DFT results

With r2SCAN meta-GGA, we obtain for LaYO3 (lanthanum yttrium oxide) (No. 156) a cell volume per atom of 15.0 Å³/atom.

In experiments on unstrained Y2Si2O7 (phase not stated), the refractive index is 1.738 (at 589 nm, middle principal value). With HSE06+BSE, we obtain for thortveitite-type yttrium disilicate (biaxially strained by +2% in the (001) plane) a BSE refractive index at 589 nm of 1.852.

With PET-MAD-S 1.6 (machine-learned potential), we obtain for LiCs2OCl (No. 123) a single-crystal elastic constant C44 of 7.80 GPa, a Poisson's ratio (Voigt–Reuss–Hill average) of 0.286, a longitudinal sound velocity vl (polycrystalline) of 3.305 km s⁻¹, a transverse wave speed cT in a polycrystalline solid of 1.809 km s⁻¹ and a Debye temperature derived from elastic moduli of 199.8 K.

With AM05, we obtain for RbCsS (No. 131) a cell volume per atom of 41.9 Å³/atom.

Calculations on IrCoF6 (No. 148) (at 3 gigapascals) with SevenNet-0 (machine-learned potential) yield a minimum optical phonon frequency ω_min at the Γ point (imaginary modes negative) of 125.9 1/cm.

With PET-OMat-S (machine-learned potential), we obtain for GaZnIr (No. 189) a minimum optical phonon frequency ω_min at the Γ point (imaginary modes negative) of 67.08 1/cm.

With r²SCAN+D3(BJ), we obtain for Y2HfN (Immm) (on the lattice of Sc2HfN) a density of states within about 0.2 eV of the Fermi energy of 0.820 states/eV per atom and a ⟨vF⟩ of 3.387 10⁵ m/s.

With PBEsol+D3, we obtain for Al2Sr3As3P (No. 5) (+2.4% uniaxial strain parallel to [100]) a computed electronic band gap of 1.14 eV.

Calculations on ZnSc3O (No. 221) with HSE06 hybrid DFT yield a density of states within about 0.4 eV of the Fermi energy of 0.357 states/eV per atom.

In the lab, CsI (B2 (CsCl-type), Pm-3m) shows a band gap of 6.3 eV. Calculations on CsI (cesium iodide) (No. 225) with GW (G₀W₀@r²SCAN) yield a computed electronic band gap of 6.27 eV.

With PET-MAD-S 1.6 (machine-learned potential), we obtain for In2CdSiO6 (No. 148) (remark: without LO-TO splitting) a maximum zone-center phonon frequency (no LO-TO splitting) of 743 1/cm.

With DFT (PBEsol), we obtain for InLaSiGe (No. 156) a cell volume per atom of 23.6 Å³/atom.

With DFT (PBEsol), we obtain for LaIr2B2 (Fddd) a density of states within about 0.2 eV of the Fermi energy of 0.434 states/eV per atom.

In the lab, Ta2H (phase not stated) shows a formation enthalpy of -32.6 kJ/mol, or -0.113 eV/atom (single crystal, 298 K). Calculations on Ta2H (ditantalum hydride) (No. 141) with r2SCAN meta-GGA yield a formation enthalpy of -0.12 eV/atom.

With HISS, we obtain for RhW2 (No. 227) (at the lattice parameters of Cr2Rh) (remark: without LO-TO splitting) a maximum zone-center phonon frequency (no LO-TO splitting) of 454 1/cm.

Measurements on AgAlO2 (P63/mmc) find a volume of 11.09 Å³/atom (diffraction). Calculations on delafossite silver aluminate (No. 166) with OFR2 yield a cell volume per atom of 11.0 Å³/atom.

Calculations on HfCa5BaO8 (No. 71) with DFT (PBEsol) yield a B0 of 101 GPa.

With vdW-DF3-opt2, we obtain for AlCuHf2 (No. 38) a cell volume per atom of 17.7 Å³/atom.

Calculations on Ga2CrO4 (No. 164) with TASK yield a density of states within about 0.2 eV of the Fermi energy of 0.312 states/eV per atom, a spin polarization ratio near the Fermi energy of 80.03 % and a maximum local spin moment of 3.576 μ_B.

With r²SCANh+SOC, we obtain for ordered InP0.5As0.25Sb0.25 (No. 156) (biaxially strained by -2% in the (0001) plane) a cell volume per atom of 27.6 Å³/atom.

Calculations on Ba2SrRuO6 (I4/m) (-0.5% biaxial strain in the (001) plane) with DFT (PBEsol) (remark: not the ground state) yield a magnetization M of 0.20 μ_B/atom.

With HSE06 hybrid DFT, we obtain for CaYPt2 (P4/mmm) (+1.5% uniaxial strain along [001]) a computed electronic band gap of 0.00 eV.

Calculations on NiCoNbSi2 (No. 22) with rMS-RPBEl (remark: doubtful) yield a mixing enthalpy with respect to I4/mmm NbNi2Si2 and I4/mmm NbCo2Si2 of 11.46 meV/atom.

Calculations on CdZn2LaMg (No. 119) (at the lattice parameters of MgLaZn2In) with DFT-LDA yield a density of states within about 0.2 eV of the Fermi energy of 0.841 states/eV per atom.

Calculations on Hf2C (R-3m) with AM05 yield a density of states within about 0.2 eV of the Fermi energy of 0.573 states/eV per atom, a ⟨vF⟩ of 3.852 10⁵ m/s, a direction-averaged Drude plasma frequency of 4.090 eV, an intraband plasma frequency ωp (E ∥ ab) of 4.334 eV, a Drude ħω_p (c-axis component) of 3.550 eV and an orientation-averaged ρλ product of 13.35 10⁻¹⁶ Ω m².

With HSE06 hybrid DFT, we obtain for TiMoCN (No. 10) a cell volume per atom of 9.7 Å³/atom.

Calculations on ScMoN3 (Ama2) with HSE06 hybrid DFT (remark: without LO-TO splitting) yield a maximum zone-center phonon frequency (no LO-TO splitting) of 959 1/cm.

Calculations on Al6N2PAs3 (No. 156) (at the lattice parameters of Ga6N2PAs3) with r2SCAN meta-GGA yield an average nearest-neighbour interatomic distance of 2.183 Å and an Al-site bond distance averaged over the first neighbor shell of 2.290 Å.

With DFT-LDA, we obtain for Mn3Co (Pmmm) a density of states within about 0.2 eV of the Fermi energy of 1.528 states/eV per atom, a ⟨vF⟩ of 2.535 10⁵ m/s and a maximum local spin moment of 0.000 μ_B.

With HSE06 hybrid DFT, we obtain for ZnIn2S2Te2 (P1) a computed electronic band gap of 1.77 eV.

Calculations on ordered Ru2NiAl0.5In2.5 (No. 139) with DFT (PBEsol) yield a density of states within about 0.4 eV of the Fermi energy of 0.738 states/eV per atom, a shear modulus (VRH average) of 73.83 GPa, an E_Hill of 193.8 GPa, a single-crystal elastic constant C11 of 291.2 GPa, a single-crystal elastic constant C12 of 85.41 GPa and a single-crystal elastic constant C13 of 135.6 GPa.

Calculations on Ga3AlAs2Sb2 (P3m1) (-3% biaxial strain in the (11-20) plane) with DFT-LDA yield an E_strain of 18.39 meV/atom and an average of the two in-plane principal stresses (tension taken as positive) of -4.016 GPa.